Simulation summary

With LAK, we obtain for M'-yttrium orthotantalate an E_form of -3.61 eV per atom. When YTaO4 (P2/c) is measured, the formation enthalpy is -2067 kJ/mol, or -3.571 eV/atom (M' monoclinic, powder, 298 K, oxide melt solution calorimetry with literature oxide enthalpies). Calculations on orthorhombic praseodymium scandium oxide with r2SCAN meta-GGA yield a volume of 13.1 Å3/atom. In experiments on it, the volume is 13.01 Å³/atom (298 K, diffraction). With r2SCAN+D3, we obtain for monoclinic Tl3CuNb2Se12 (P2_1/c) (remark: D3 may have made this false) an E_form of -0.53 eV per atom. With r2SCAN+rVV10, we obtain for cubic mercury thiochromite (HgCr2S4) (Fd-3m) a magnetization M of 0.86 μB per atom. Experimentally, it has a saturation moment per atom of 0.8571 μB (2 K, SQUID magnetometry). With revPBE+D3, we obtain for SrGe2 (P-3m1) an E_form of -0.56 eV per atom. With r2SCAN+D3, we obtain for double perovskite strontium yttrium tantalate an optical dielectric constant of 4.04. With r2SCAN+D3, we obtain for hauerite (manganese disulphide) (remark: D3 may have made this false) a bulk elastic modulus of 68 GPa. Measurements on MnS2 (Pa-3) find a bulk modulus of 76 GPa (hauerite, static compression). With r2SCAN meta-GGA, we obtain for cubanite (CuFe2S3) a spin magnetic moment μS on the iron atom of 3.24 μB. Experimentally, CuFe2S3 (Pnma) has an ordered moment of 3.2 μB (orthorhombic cubanite, single crystal, for Fe, neutron diffraction). Calculations on Be (P63/mmc) with PBE+D3 yield a length of lattice vector a of 2.216 Å and a unit-cell edge length c of 3.495 Å. Experimentally, it has a = 2.29, c = 3.58 Å (hcp, 298 K). Calculations on thenardite (anhydrous sodium sulfate) (Fddd) with HSE06 hybrid DFT yield an optical dielectric constant of 2.12. Calculations on gamma-cuprous bromide (F-43m) with DFT (PBE) yield a length of lattice vector a of 5.722 Å. As measured, CuBr (F-43m) has a = 5.679 Å (γ, zincblende, 293 K). With revTPSS, we obtain for Tm2ZnS4 (Pnma) a volume of 23.1 Å3/atom. Experimentally, it has a volume of 23.21 Å³/atom (diffraction). Calculations on L12 ScPt3 (Pm-3m) with rev-vdW-DF2 yield a volume of 15.8 Å3/atom. In experiments on it, the volume is 15.50 Å³/atom (diffraction). With RPA, we obtain for WOCl4 (I4) (on the r2SCAN+rVV10 structure) an E_form of -1.23 eV per atom. In the lab, it shows a formation enthalpy of -671 kJ/mol, or -1.16 eV/atom (298 K). With vdW-DF2, we obtain for marshite (cuprous iodide) a longitudinal sound velocity of 3.00 km s⁻¹, a vT of 1.49 km s⁻¹ and a Debye temperature TD of 156 K. Measurements on it find a longitudinal speed of sound of 2.797 km/s (zincblende, single crystal, 300 K, Hill average of single-crystal constants, ultrasonic pulse) and a Debye temperature of 181 K (zincblende). With r2SCAN, corrected for spin-orbit coupling, we obtain for trigonal manganese diiodide (MnI2) (P-3m1) an E_form of -0.81 eV per atom. Experimentally, MnI2 (P-3m1) has a formation enthalpy of -238.9 kJ/mol (298 K). With HSE06+D3, we obtain for C15 NdIr2 an E_form of -0.81 eV per atom. Measurements on it find a formation enthalpy of -203 kJ/mol, or -0.701 eV per atom (give or take 0.016, by direct synthesis calorimetry). Calculations on monoclinic BiCdO2Cl (P2_1/m) with HSE06 hybrid DFT yield an E_form of -1.21 eV per atom. With revPBE, we obtain for scheelite-type barium molybdate(VI) (I4_1/a) a computed bandgap energy of 4.04 eV. When BaMoO4 (I41/a) is measured, the optical gap is 4.5 eV (scheelite, powder, ball-milled 5 h at 500 rpm, crystallite size 24 nm, UV-Vis absorption). Calculations on sulvanite copper niobium sulfide (P-43m) with BEEF-vdW yield an E_form of -0.61 eV per atom. With DFT (PBEsol), we obtain for RbY(TeO3)2 (Pnma) an E_form of -1.92 eV per atom. Calculations on stannite-type CCoTS with DFT-LDA yield a computed bandgap energy of 0.00 eV. With BEEF-vdW, we obtain for L12-ordered Mn3Ir a spin magnetic moment μS on the manganese atom of 2.96 μB. Experiment gives Mn3Ir (Pm-3m) an ordered moment of 2.6 μB (L12 (AuCu3 type), for Mn). Calculations on monoclinic tungsten(IV) chloride (WCl4) (C2/m) with r2SCAN+D4 yield an E_form of -1.10 eV per atom. When it is measured, the formation enthalpy is -443.1 kJ/mol (298 K).